- YAl$_3$C$_3$ in P6$_3$/mmc, No. 194: DFT (r2SCAN) net magnetic moment μ 0.00 μB per atom
- TlHgCl3 in Pnma, (001) surface: r²SCAN+rVV10 ionization potential 6.62 eV
- Cu$_2$InBSe$_4$ in I-4, No. 82: r²SCAN, averaged at 300 K, over all directions average hole effective mass 1.04 m_e
- TaMn$_2$Al$_5$ in I4/mmm, No. 139: DFT (r2SCAN) lowest energy change on exchanging the positions of two dissimilar atoms 0.51 eV
- YAlSi in Cmcm, No. 63: DFT (r2SCAN) mean atomic volume 19.6 Å^3/atom [observed: volume = 19.57 Å³/atom (diffraction)]
- CsCl-type MgRh in Pm-3m: DFT (r2SCAN) bulk modulus K 128 GPa
- YAsTe in Pnma, No. 62: DFT (r2SCAN) bulk modulus K 68 GPa
- HfZrZn$_2$ in Fm-3m, No. 225, (311) surface plane: DFT (r2SCAN) γ$_{surf}$ 2.04 J m⁻²
- Er$_3$Rh$_2$In$_3$ in P-62m, No. 189: DFT (r2SCAN) formation enthalpy -0.80 eV per atom
- TaTe$_3$ in Cmcm, No. 63: r²SCAN+rVV10 energy of exfoliation 28.1 meV/Å^2, exfoliation energy without dispersion correction 9.35 meV/Å^2
- YRu3B2 in P6/mmm: DFT (r2SCAN) modulus of rigidity 111 GPa, tensile modulus 289 GPa
- OsPdSb$_6$ in Pn-3, No. 201: hybrid DFT (HSE06) calculated band gap 0.00 eV
- Y7Sn3C2 in I4/mmm: DFT (r2SCAN) mean atomic volume 25.0 Å^3/atom
- Tb(SO$_3$)Cl in Pnma, No. 62: r²SCAN+rVV10 ρ$_{calc}$ 4.31 g/cm³, decomposition energy ΔE$_d$ (compound minus competing phases) 64 meV/atom
- V$_3$MoO$_6$ in R3, No. 146, neutral vanadium vacancy (Vac$_{\mathrm{V}}$): r²SCAN+U net moment change per monovacancy (ΔM$_{vac}$) 1 Bohr magnetons
- Zn$_4$V$_2$O$_9$ in P2$_1$, No. 4, substitutional tin on the vanadium site (Sn$_{\mathrm{V}}$): r²SCAN, against HSE06's band edges donor energy level below the bottom of the conduction band 3.34 eV, acceptor level position above E$_v$ 0.72 eV, distance of the deepest charge transition level from the closer band edge 0.72 eV, defect-related photoluminescence (PL) peak energy 2.64 eV, classical barrier for nonradiative carrier capture 2.73 eV